DFT results

InGa2BP4 in R3m / revM06 / computed smallest direct gap: 2.362 eV
In3Ga5Se5S3 in P3m1, ε_biax = +1.5% in the (0001) plane / rev-vdW-DF2 / computed smallest direct gap: 0.322 eV
magnesium silicon nitride (MgSiN2) in Cm / GW (G0W0 from HSE06) / computed smallest direct gap: 4.516 eV [expt.: MgSiN2 (Pna21): smallest direct gap 6.35 eV (film, optical transmittance)]
Zn3Hg3S5Se in P1 / HSE06 / computed smallest direct gap: 1.563 eV
Sn3Br2I4 in P-3m1 / evGW0@PBEsol / computed smallest direct gap: 2.693 eV
delafossite YCuO2 in R-3m, ε_biax = -1.2% in the (10-10) plane / HSE06 / computed smallest direct gap: 4.030 eV / elastic strain energy: 4.073 meV atom⁻¹ / average of the two in-plane principal stresses (tension taken as positive): -3.325 GPa
digallium trisulfide (Ga2S3) in I4_1md, ε_[001] = +2%, uniaxial / PBEsol+D3 / computed smallest direct gap: 2.534 eV [expt.: unstrained Ga2S3 (Cc): band gap 3.2 eV]
thortveitite-type scandium pyrosilicate, 10 GPa / HSE06 / computed smallest direct gap: 6.863 eV / directionally averaged hole effective mass (harmonic mean): 2.530 mₑ